CsRb₂Au₃Sb₂ (R3̄m) | HSE06 | calculated minimum direct energy gap 1.651 eV | harmonic average of the effective mass of holes over crystal directions 0.468 m0
ordered Rb₂S₀.₅Se₀.₅ (P4/mmm) | HSE06 | calculated minimum direct energy gap 2.793 eV
NaLiMgSe₂ (P3m1) | r²SCAN | calculated minimum direct energy gap 2.831 eV
BiSO₃F (P2₁/m) | r2SCANh | calculated minimum direct energy gap 4.500 eV
ordered Ga₀.₅Al₀.₅Sb (Pmc2₁) | MS1 | calculated minimum direct energy gap 0.725 eV
CsGaS₂-mC16 | DD-r2SCANH+SOC | calculated minimum direct energy gap 5.521 eV
Zn2SnGeP4 (I-4) | HSE06 | calculated minimum direct energy gap 1.994 eV
GaAsSSe₃ (P1) | TM | calculated minimum direct energy gap 1.400 eV
RbZnP (P63/mmc), on the lattice of KZnP | r²SCAN | calculated minimum direct energy gap 1.547 eV
Si₄C₃Ge (I4̄2m), at a pressure of 5 GPa | r²SCAN | calculated minimum direct energy gap 0.349 eV
ordered K₀.₅Li₀.₅CuBr₂ (I222), -1% strain applied along the [010] axis | HISS | calculated minimum direct energy gap 5.140 eV
Mg₃Zn₃SnO₈ (C2/m) | DD-RSH-CAM | calculated minimum direct energy gap 5.452 eV
ordered Mg₀.₅Zn₀.₅O (Cmmm), at a pressure of 3 GPa | PBEsol | calculated minimum direct energy gap 2.001 eV [experiment: Mg0.5Zn0.5O (alloy, P63mc): band gap = 4.5 eV (film)]
alpha-gallium nitride, +2.4% axial strain along [112̄0] at fixed cross-section | HSE06 | calculated minimum direct energy gap 3.033 eV | strain energy 7.415 meV per atom | σ (uniaxial, tension positive) 8.395 GPa [experiment: unstrained GaN (wurtzite, P63mc): band gap = 3.51 eV (2 K)]
TeSe₂ (C2), +1.6% strain applied along the [010] axis | HSE06+D3 | calculated minimum direct energy gap 1.821 eV
Ca₃Zn₅O₈ (P3m1) | evGW0@PBEsol | calculated minimum direct energy gap 2.840 eV
rock-salt zinc sulfide (Fm3̄m) | HSE06 | calculated minimum direct energy gap 3.408 eV [experiment: ZnS (cubic, F-43m): band gap = 3.8 eV (single crystal)]
Sc2CF2 (R-3m), +0.75% biaxial strain in the (0001) plane | HISS | calculated minimum direct energy gap 2.864 eV
Hf₂NbV₅S₁₂ (P1) | HSE06 | calculated minimum direct energy gap 1.394 eV
K₂AgLiTeSe (I2₁2₁2₁) | HSE06 | calculated minimum direct energy gap 2.078 eV | Voigt–Reuss–Hill shear modulus 13.36 GPa | E_Hill 33.81 GPa | Poisson's ratio (Voigt–Reuss–Hill average) 0.265 | longitudinal acoustic velocity (polycrystalline average) 3.267 km/s | shear sound speed (polycrystalline) 1.847 km/s
K₂HgSe₂ (I4/mmm) | HSE06 | calculated minimum direct energy gap 2.661 eV
AsFCl₂ (Cm), at a pressure of 4.5 GPa | TASK | calculated minimum direct energy gap 4.148 eV
Tl₂TiBr₆ (C2/m) | PBEsol | calculated minimum direct energy gap 1.392 eV
RbCsGaF₅ (Pmmm) | r2SCAN+D4 | calculated minimum direct energy gap 6.689 eV